According to PBEsol, Ag₂I₆InY [R3] has a bulk modulus of 25 GPa.
At the r²SCAN level, CaB2SiO6 [R-3] (+2% biaxial strain in the (11-20) plane) shows a length of lattice vector c of 15.62 Å, a ρ of 3.179 g cm⁻³, an average nearest-neighbor distance ⟨dNN⟩ of 1.521 Å, a minimum first-shell coordination distance d_min of Si of 1.778 Å, a maximum distance from Si to its first-shell neighbors of 1.823 Å and an εzz (z normal to the (11-20) plane) of -0.974 %.
At the r²SCAN level, TaCrC [P3m1] (-0.75% biaxial strain in the (11-20) plane) shows a minimum optical phonon frequency ω_min at the Γ point (imaginary modes negative) of 188.8 cm-1.
At the PBEsol level, RbNaTeBr4Cl2 [C2] shows a mean electronic dielectric constant ε∞ of 3.252 and a static refractive index n(0) averaged over directions of 1.804.
At the LDA level, NbRhAl2 [P4/mmm] shows a computed energy band gap of 0.00 eV.
At the r²SCAN level, AsGaIn₂P₂ [Cm] shows a density of states N(E) averaged over approximately EF ± 0.2 eV of 0.212 states/eV per atom.
According to r²SCAN, Ba₂CaO₉SrTa₂ [P-3m1] has an effective mass of electrons of 0.67 mₑ.
According to SCAN+rVV10, AuHfIrSn [I-4m2] (using the HfIrRhSn cell parameters) has a density of states N(E) averaged over approximately EF ± 0.2 eV of 0.306 states/eV per atom and a mean magnitude of the group velocity on the Fermi surface of 3.763 10⁵ m/s.
According to PET-OMat-S (machine-learned potential), MgHg2ZnSe4 [P-42m] has a bulk modulus of 45 GPa.
At the PET-OMAD-S (machine-learned potential) level, CuGa₆La [P4/mmm] shows a C44 of 34.43 GPa, a Voigt-Reuss-Hill Poisson ratio ν_VRH of 0.339, a polycrystalline longitudinal elastic wave velocity vl of 3.830 km s⁻¹, a transverse sound velocity vt of the polycrystalline aggregate of 1.890 km s⁻¹ and a Debye temperature derived from elastic moduli of 240.0 K.
At the PBEsol level, ordered Mg₀.₅Cd₀.₅Se₀.₅S₀.₅ [I4₁md] (remark: doubtful) shows a static dielectric constant ε0 of 28.2.
According to vdW-DF-C09, AlSb₂Ti₆ [P-62m] (remark: doubtful: it includes the strain energy of another functional's geometry) has a formation energy per atom of -0.40 eV per atom.
According to MACE-MPA-0 (machine-learned potential), BaLaAgS3 [Cmcm] (+3% uniaxial strain along [001]) (remark: without LO-TO splitting) has a top zone-centre optical mode of 252 cm-1.
According to r²SCAN, GaIn₃N₇Sc₃ [R3m] (under biaxial strain of +1% in the (0001) plane) has a minimum optical phonon frequency ω_min at the Γ point (imaginary modes negative) of 64.85 cm-1, a mean electronic dielectric constant ε∞ of 8.867 and a static refractive index n(0) averaged over directions of 2.978.
At the r²SCAN+D3(BJ) level, As₂VZr [P6₃mc] (remark: not the ground state) shows a formation energy per atom of -0.95 eV per atom.
At the HSE06 level, MgScZr [P4/nmm] shows a volume of 23.6 Å^3/atom.
According to EAM (force field), PtTa [Pmma] (+2% strain applied along the [001] axis) (remark: doubtful: it relaxed to a cell whose proportions differ from the given one's by over 8%) has a minimum optical phonon frequency ω_min at the Γ point (imaginary modes negative) of -66.27 cm-1.
According to r²SCAN, LiO [P42/mnm] has a volume of 9.5 Å^3/atom. When LiO (P63/mmc) is measured, the volume is 8.37 Å³/atom (diffraction).
At the HSE06+D3(BJ) level, Hf₂Se₆Ti [R-3] (under biaxial strain of +1.5% in the (0001) plane) shows a volume of 23.1 Å^3/atom.
According to LDA, Mg2PH [R-3m] has a volume of 13.9 Å^3/atom.
According to HSE06, Ag₂CdS₄Zr [I-42m] has a minimum optical phonon frequency ω_min at the Γ point (imaginary modes negative) of 41.52 cm-1.
At the HSE06 level, Ni₈Sn [I4/mmm] (under biaxial strain of -3% in the (001) plane) shows a density of states N(E) averaged over approximately EF ± 0.2 eV of 0.305 states/eV per atom, a near-EF spin polarization of -16.07 % and a maximum atom-resolved spin moment of 0.830 μB.
According to LDA, LiAgCu [Imm2] (on the lattice of AuAgCu) has a density of states N(E) averaged over approximately EF ± 0.2 eV of 0.296 states/eV per atom.
At the PET-MAD-S 1.6 (machine-learned potential) level, Mg2ZnAs2 [P3m1] (-2.25% biaxial strain in the (0001) plane) shows a mean phonon thermal conductivity κph at a temperature of 300 K of 1.896 W/mK, a lattice thermal conductivity κ⊥ (normal to c) at room temperature of 2.322 W/mK, a lattice contribution to the c-axis thermal conductivity at room temperature of 1.044 W/mK and a lattice thermal conductivity (κxx + κyy + κzz)/3 at room temperature with one isotope per element of 1.915 W/mK.